Calculated properties

HSE06 predicts that tetragonal O₃PbV has an atomic volume of 14.1 A^3/atom. Experiment gives it a volume of 13.53 Å³/atom (300 K, diffraction).

r²SCAN predicts that AlNiTa (space group Imma) has an atomic volume of 13.8 A^3/atom.

r²SCAN+rVV10 gives La₂Y (space group I4/mmm) (without spin polarization) an atomic volume of 35.2 A^3/atom.

r²SCAN+rVV10 gives Li₂S₂Sr (space group P-3m1) an atomic volume of 20.2 A^3/atom.

r²SCAN predicts that CoTaTe₂ (space group P2₁/c) has an atomic volume of 24.0 A^3/atom. When it is measured, the volume is 22.21 Å³/atom (298 K, diffraction).

r²SCAN+rVV10 predicts that Bi₄LiS₇ (space group P-3m1) has an atomic volume of 24.2 A^3/atom.

r²SCANh predicts that Os₂SeTe₃ (space group P2₁) has an atomic volume of 21.0 A^3/atom.

r²SCAN gives Ge₃O₈Zn₂ (space group Cc) an atomic volume of 10.1 A^3/atom. In experiments on Ge3O8Zn2 (P4332), the volume is 10.65 Å³/atom (diffraction).

r²SCAN gives Ba₃OZn (space group Pnma) an atomic volume of 32.1 A^3/atom.

r²SCANh predicts that Ca2PbSn(SO4)6 (space group R3) has an atomic volume of 14.8 A^3/atom.

r²SCAN gives CsO₃V (space group Pbcm) an atomic volume of 19.4 A^3/atom. Experimentally, CsO3V (Pbcm) has a volume of 19.11 Å³/atom (diffraction).

r²SCAN gives Al₁₆Mg₈O₃₁ (space group R3m) an atomic volume of 9.6 A^3/atom.